V5Si [Cmmm], at 4.5 GPa / optPBE-vdW / DOS within ~0.2 eV of E$_{F}$: 0.985 states/eV per atom
tetragonal MgGeP$_{2}$ [P$\bar{4}$m2], -1.5% strain applied along the [100] axis / DFT (PBEsol) (remark: without LO-TO splitting) / highest optical phonon frequency at Γ: 390 cm⁻¹
Na2KPO4 [I-42m] / DFT (PBEsol) / static k value: 7.2
cubic MgScCuZn [F$\bar{4}$3m] / HISS / mean atomic volume: 17.1 Å3/atom
TaTi2Ru3 [P4/mmm] / SCAN / DOS within ~0.2 eV of E$_{F}$: 0.626 states/eV per atom
orthorhombic VRh [Cmmm], +1.6% [001] uniaxial strain, lateral dimensions fixed / SevenNet-l3i5 (machine-learned potential) (remark: without LO-TO splitting) / highest optical phonon frequency at Γ: 242 cm⁻¹
inverse Heusler Fe$_{2}$NiGa / r²SCAN+rVV10 / magnetic moment: 1.31 μ_B/atom [observed: saturation moment per atom = 1.222 μB (inverse Heusler, Hg2CuTi type, SQUID magnetometry)]
Y3LuCo4 [Cm] / MS-B86bl / DOS within ~0.4 eV of E$_{F}$: 1.099 states/eV per atom
Nb4Ir [I4/m] / PET-OMat-S (machine-learned potential) (remark: without LO-TO splitting) / highest optical phonon frequency at Γ: 259 cm⁻¹
monoclinic BeCdSn$_{2}$SbAs$_{3}$ [Cm], -2.4% equibiaxial strain in (001) / SevenNet-0 (machine-learned potential) / lowest optical phonon frequency at Γ (imaginary shown as negative): 42.64 cm⁻¹
triclinic LaYO$_{4}$ [P1], +1.5% equibiaxial strain in (010) / DFT (r2SCAN) / static k value: 15.3
trigonal TiAs$_{2}$O$_{6}$F$_{2}$ [P$\bar{3}$], same cell size and shape as TiP$_{2}$O$_{6}$F$_{2}$ / r²SCAN+D3(BJ) / lowest optical phonon frequency at Γ (imaginary shown as negative): 97.15 cm⁻¹